crystal  symmetry  case  theory  remark  result  experimental value
In4TeSe2S  P3m1  -  PBE+D3(BJ)  -  bulk modulus 27 GPa  -
Sn13Fe4Dy7  P4/m  -  PBE  -  cell parameter a 11.23 Å; c-axis length 4.489 Å  -
Co2PdNi  Pmmm  -  r²SCAN+rVV10  -  net magnetization 1.25 Bohr magnetons per atom  -
KBr  Pm-3m  -  PBEsol  -  single-crystal elastic constant C44 5.89 GPa; Poisson's ratio ν_H in the Hill approximation 0.278; longitudinal acoustic velocity (polycrystalline average) 3.119 km s⁻¹; isotropic aggregate V_S 1.730 km s⁻¹; Debye temperature Θ_D from the average sound velocity 183.9 K  KBr (Fm-3m): longitudinal speed of sound = 3.075 km/s (isotropic speed), transverse speed of sound = 1.7 km/s (at 298 K), Debye temperature = 180 K (calorimetric, Debye fit near T = 0.3 theta); KBr (rock salt, Fm-3m): Poisson's ratio = 0.275 (300 K, Hill average of single-crystal constants, ultrasonic pulse)
Mn4TlLiO10  Pm  -  PBE+U  -  ΔH_f -1.53 eV per atom  -
WTaS8  P422  -  PBE  -  lowest optical-branch frequency at the BZ center (negative for an imaginary mode) -115.6 cm^-1  -
TiO2  P42/nmc  on the lattice of HfO2  PBEsol  -  theoretical E_g^dir 2.061 eV  unstrained TiO2 (anatase, I41/amd): smallest direct gap = 3.5 eV
NiPtCo  Imm2  biaxially strained by +2% in the (001) plane, cell otherwise fixed  LDA  -  net magnetization 0.94 Bohr magnetons per atom  -
ordered Sn0.25Si0.75C  Amm2  -  PET-OMat-S (machine-learned potential)  without LO-TO splitting  ω_max(Γ) 817 cm^-1  -
Ge2SiC  P-6m2  pressurized to 4 GPa  GFN1-xTB (tight binding)  doubtful: it relaxed to a cell whose proportions differ from the given one's by over 8%  atomic volume 17.3 Å³/atom  -
YGaN2  P-4m2  +0.75% uniaxial strain along [001]  PBE  -  hole effective mass (harmonic mean over directions) 1.499 m_e; energy relative to the unstrained structure 0.194 meV per atom; tension-positive uniaxial stress 0.596 GPa  -
ordered Mo0.25W0.75S2  R3m  under biaxial strain of -1.5% in the (0001) plane  PBE+D3(BJ)  -  lowest optical-branch frequency at the BZ center (negative for an imaginary mode) 135.4 cm^-1; mean electronic dielectric constant ε_∞ 11.90; static refractive index n(0) averaged over directions 3.449  -